Calculated properties

Formula, Symmetry, Case, Method, Remark, Result, measured
HfZrS6, Pm, -, r2SCAN+D3(BJ), -, heat of formation -1.51 eV atom⁻¹, -
B2 cesium bromide, -, -, PET-OMAD-S (machine-learned potential), -, cell volume per atom 38.1 Å³ per atom, -
ordered Zr0.5Ti0.5O2, I41md, 6 GPa, LDA+U, -, calculated Eg 2.67 eV, "Zr0.5Ti0.5O2 (alloy, Pbcn) at ambient pressure: band gap 3.65 eV (diffuse reflectance at room temperature)"
Cu2S4SiSr, P-421m, -, DFT (PBEsol), -, heat of formation -0.62 eV atom⁻¹, -
Co2WSi2, I4/mmm, -, hybrid DFT (HSE06), -, frequency of the lowest Γ-point optical mode (negative values denote imaginary frequencies) 97.99 cm-1, -
La2YScO6, P-6m2, -3% uniaxial strain along [0001], hybrid DFT (HSE06), -, unit-cell edge length a 6.088 Å; lattice parameter c 5.967 Å; calculated density 4.402 g/cm³; mean nearest-neighbour (NN) spacing 2.236 Å; shortest center-to-vertex distance in the Sc coordination polyhedron 2.188 Å; maximum first-shell Sc–neighbour separation r_max 2.188 Å, -
Ca2MnI6, R-3, -, hybrid DFT (HSE06), -, maximum site-projected spin moment 4.650 μB, -
PtTa5, C2/m, -, HISS, -, cell volume per atom 17.4 Å³ per atom, -
S4Te2Zr3, P3m1, 3 GPa, r2SCAN+D3(BJ), -, unit-cell edge length a 3.706 Å; lattice parameter c 17.77 Å; calculated density 5.161 g/cm³; mean nearest-neighbour (NN) spacing 2.617 Å; shortest center-to-vertex distance in the S coordination polyhedron 2.520 Å; maximum first-shell S–neighbour separation r_max 2.569 Å, -
Ga3Ge2Mg3Pt, P-62m, -, PET-MAD-S 1.6 (machine-learned potential), -, heat of formation -0.37 eV atom⁻¹, -
Al3K2, I4/mmm, -, HLE16, -, harmonic mean of the directional hole effective masses 0.889 m₀, -
BaCa2O8SiSnZn, P3, -, DFT (PBEsol), -, effective mass of electrons 0.44 m₀, -
Ga4InNaSe8, P-42m, -, PBEsol0, -, calculated minimum vertical band gap 2.397 eV, -
bismuth sulfide, P31c, -1.6% (0001) biaxial strain, MN12-SX, -, calculated minimum vertical band gap 1.694 eV, Bi2S3 (Pnma): smallest direct gap 1.7 eV (electrodeposited film)
O2Y3, R-3m, -, DFT (PBEsol), -, cell volume per atom 17.3 Å³ per atom, -
Sc3Ni2Cu, P-3m1, -2.4% biaxial strain in the (0001) plane, DFT (PBEsol), -, calculated Eg 0.00 eV, -
Ba4Rh2Au2CN, I4/mmm, -, r2SCAN+SOC, doubtful: it includes the strain energy of another functional's geometry, heat of formation -0.56 eV atom⁻¹, -
Au5AsS4, P-1, -, DFT (r2SCAN), doubtful: it includes the strain energy of another functional's geometry, heat of formation 0.03 eV atom⁻¹, -
Ni4PdSr, P-6m2, -, OFR2, -, net magnetic moment μ 0.38 μB/atom, -
Hf4RhZr, P4/mmm, "+1% [001] uniaxial strain, lateral dimensions fixed", DFT (r2SCAN), -, reflectivity R(λ = 589 nm) 49.97 %; real refractive index (589 nm) 3.083; optical constant k at λ = 589 nm 2.825; real refractive index (193 nm) 1.477; optical constant k at λ = 193 nm 2.179, -
F6FeGaRb, P312, [0001]–[1-100] shear strain: +2.4%, DFT (PBEsol), "doubtful: the cells may differ in a second way, such as a distortion that only some of them made, so their differences needn't come from the stated change", calculated Eg 0.17 eV, -
Li2UO4, I4/mmm, -, hybrid DFT (HSE06), -, calculated minimum vertical band gap 4.356 eV; harmonic mean of the directional hole effective masses 3.334 m₀, -
ordered Mg0.8Zn0.2Te, R-3m, -, WC, -, heat of formation -0.68 eV atom⁻¹, -
Mn2ScSn2, I4/mmm, -, MACE-MPA-0 (machine-learned potential), not the ground state, G_Hill 19.65 GPa; VRH-averaged elastic modulus E 53.96 GPa; elastic tensor component C11 76.35 GPa; elastic tensor component C12 74.10 GPa; elastic tensor component C13 55.06 GPa; elastic tensor component C33 119.0 GPa, -
Ba2CaO6Ta, C2/m, -, DFT (PBEsol), -, cell volume per atom 15.1 Å³ per atom, -
AlLa4NO8Si, P21/c, -, hybrid DFT (HSE06), -, calculated minimum vertical band gap 5.069 eV; G_Hill 57.29 GPa; VRH-averaged elastic modulus E 148.5 GPa; ν_VRH 0.296; polycrystalline longitudinal sound velocity 6.082 km/s; transverse elastic wave velocity in the polycrystal 3.273 km/s, -
lutetium sulfide, R-3m, -, rev-vdW-DF2, -, harmonic mean of the directional hole effective masses 0.734 m₀; median energy of optical excitations 5.363 eV, -
KNaPH, P3m1, +1.5% uniaxial strain along [11-20], DFT (r2SCAN), -, cell volume per atom 23.2 Å³ per atom, -
CaIrPb2, Cmcm, -1% (001) biaxial strain, DFT (PBEsol), -, D(E) averaged from about 0.2 eV below to about 0.2 eV above EF 0.508 states/eV per atom; energy difference ΔE with respect to the unstrained lattice 1.187 meV atom⁻¹; average of the two in-plane principal stresses (tension taken as positive) -0.773 GPa, -
Ni7Ta, Fm-3m, -, MACE-MPA-0 (machine-learned potential), -, incompressibility 213 GPa, -
Al4GeRu6Si, C2/m, uniaxial strain ε = -0.5% along [100], SevenNet-0 (machine-learned potential), -, energy difference ΔE with respect to the unstrained lattice 0.160 meV atom⁻¹; stress along the uniaxial loading direction (positive for tension) -0.736 GPa, -
CdPt5, Cmmm, -, DFT (r2SCAN), -, cell volume per atom 15.9 Å³ per atom, -